Calculated properties

Crystal & Symmetry & System & Theory & Result & experiment \\
\hline
InAuRa$_2$O$_4$ & P4/mmm & +1.5% isotropic strain within the (110) plane & HSE & calculated smallest direct gap 2.726 eV; E$_{strain}$ 4.571 meV per atom; mean in-plane stress (negative in compression) 2.508 GPa & - \\
CClF$_3$ & Cmc2$_1$ & - & MVS & calculated smallest direct gap 7.920 eV & - \\
AlAuS$_2$ & R$\bar{3}$m & - & HSE & calculated smallest direct gap 3.075 eV; direction-averaged hole mass m$_h$ (harmonic mean) 0.583 mₑ & - \\
LaCaNaBr$_6$ & P3 & - & MS2 & calculated smallest direct gap 3.790 eV & - \\
CsBr$_2$ & C2/m & - & HSE & calculated smallest direct gap 3.235 eV & - \\
β-Ga$_2$O$_3$ & C2/m & +2% axial strain along [010] at fixed cross-section & HSE & calculated smallest direct gap 4.010 eV & unstrained Ga2O3 (β, C2/m): smallest direct gap 4.9 eV (ARPES) \\
Ca$_2$GeS$_3$ & P$\bar{3}$m1 & - & r²SCAN & calculated smallest direct gap 2.139 eV & - \\
Al$_3$Ga$_2$N$_5$ & Imm2 & pressure: 5 GPa & mBJ & calculated smallest direct gap 4.319 eV & Al0.6Ga0.4N (alloy, wurtzite, P63mc): band gap 4.72 eV (film, 295 K, optical transmission) \\